Simulation summary

A neutral O vacancy (site 8 of 8) in ZrTi3O8 [Pm] (24-atom cell, from the pure elements) was studied in DFT-LDA (remark: doubtful: it includes the strain energy of another functional's geometry), where its E_form equals 5.7 eV.
Within PBE0@PBE, ordered Hf₀.₅Zr₀.₅O₂ [No. 115] is found to have a calculated largest energy gap near the Fermi level of 7.000 eV and a calculated HOMO-LUMO energy gap ΔEHL of 7.000 eV.
A neutral Ge vacancy (site 2 of 4) in SiGe [P3m1] (32-atom cell) was studied in DFT (PBEsol), where its mean radial displacement of the defect's first coordination shell (positive outward) equals -0.275 Å and its maximum atomic displacement in the host lattice equals 0.285 Å.
A neutral C interstitial in ZrTaN2 [P-6m2] (36-atom cell) was studied in DFT (PBEsol), where its maximum atomic displacement in the host lattice equals 0.731 Å.
Neutral Vac_{Sn} (site 1 of 2) in ordered Sn₀.₂Si₀.₈ [No. 8] (30-atom cell, Si-rich growth conditions) was studied in DFT-LDA (remark: doubtful: it includes the strain energy of another functional's geometry), where its E_form equals 3.6 eV.
Within SevenNet-0 (machine-learned potential), N₂ScY [No. 12] is found to have a min. optical phonon freq. at Γ (imag. as negative) of 143.3 cm⁻¹.
Within DFT-LDA, a (0001)-oriented alpha-titanium surface (thickness t = 6.8 Å) is found to have a work function φ of 4.7 eV. Measurements on it find a work function of 4.45 eV (hcp, (0001) face).
Within PBE+D3(BJ), Te_{As} in AsRbSe₂Sr₃ [No. 123] (1 of 4 replaced) is found to have a substitution energy of -1.6 eV.
Ge₂O₆Sn [No. 5] was studied in MACE-MPA-0 (machine-learned potential), where its VRH shear modulus G equals 16.66 GPa, its polycrystalline Young's modulus (Hill) equals 41.17 GPa, its highest zone-center phonon frequency of the computed cell equals 803.5 cm⁻¹, its ΔE_mix vs. P3121 SnO₂ and P3121 GeO₂ equals -11.95 meV per atom, its isotropic Poisson ratio (VRH) equals 0.236 and its aggregate compressional wave velocity VP equals 3.377 km/s.
Within PW91, O_{F} (1-fold site) in a sheet of vanadium(IV) fluoride (VF₄) (with 12.5% oxygen) is found to have a conduction band minimum below the vacuum level of 7.2 eV.
Within PBEsol+U, ordered Hf₀.₅Zr₀.₂₅Ti₀.₂₅O₂ [No. 121] is found to have a calculated largest energy gap near the Fermi level of 3.735 eV and a calculated HOMO-LUMO energy gap ΔEHL of 3.735 eV.
Within DFT (PBE), InGaNAs [R3m] is found to have a V/N of 20 Å^3/atom.
Within DFT-LDA, a (101)-oriented AlKTe₂ surface [No. 140] (thickness t = 5.3 Å) (remark: doubtful: it includes the strain energy of another functional's geometry) is found to have an E_surf of 0.2 J/m2.
A sheet of CrPCl [P3m1] (2 layers) was studied in rev-vdW-DF2, where its energy of cleavage equals 0.4 J/m2.
a (110)-oriented rutile titanium(IV) oxide surface (thickness t = 9.7 Å) was studied in DFT-LDA, where its ionization potential equals 7.7 eV. In experiments on it, the ionisation energy is 8.2 eV ((110) face).
Within r2SCAN meta-GGA, the (11-20) surface of Li5NCl2 [R-3m] (3.6 Å film) is found to have a conduction band minimum below the vacuum level of 1.6 eV.
Within r2SCAN meta-GGA, a (100)-oriented InLi₂O₄Sc surface [No. 119] (thickness t = 8.5 Å) is found to have a conduction band minimum below the vacuum level of 2.3 eV.
ordered CdSe₀.₅S₀.₅ [No. 115] was studied in DFT (PBEsol), where its highest zone-center phonon frequency of the computed cell equals 269.9 cm⁻¹ and its ΔE_mix vs. F-43m CdS and F-43m CdSe equals 5.720 meV per atom.
Within r2SCAN meta-GGA, a (001)-oriented NaCl-type scandium monophosphide surface (thickness t = 8.0 Å) (remark: doubtful: it includes the strain energy of another functional's geometry) is found to have an E_surf of 0.8 J/m2.
Bi2ScSbS3Te3 [Cm] was studied in LDA (VWN) (remark: doubtful: it includes the strain energy of another functional's geometry), where its ΔE_mix vs. Cm Bi₂Sb₂S₃Te₃ and Cm Bi₂Sc₂S₃Te₃ equals -13.67 meV per atom.
Within DFT (PBEsol), a (11-20)-oriented hexagonal tungstic oxide surface [No. 191] (thickness t = 4.9 Å) is found to have a calculated band-gap energy of 0.0 eV. Experimentally, WO3 (hexagonal, P6/mmm) has a band gap of 2.74 eV (nanostructure, UV-vis diffuse reflectance).
Within PBE+U, Al substituting for Co in CoGa2O4 [I41/amd] (1 in 4) (remark: doubtful: the moment doesn't fit the electron count, so bands are partly filled on this k-mesh) is found to have a net spin magnetization integrated over the cell of 3.015 μ_B and a maximum local spin moment of 2.601 μ_B.
a (101)-oriented As₂Co₂Eu surface [No. 139] (thickness t = 7.4 Å) was studied in SevenNet-0 (machine-learned potential), where its E_surf equals 0.8 J/m2.
rock-salt PbTe [Fm-3m] was studied in r²SCAN+rVV10, where its highest zone-center phonon frequency of the computed cell equals 77.93 cm⁻¹.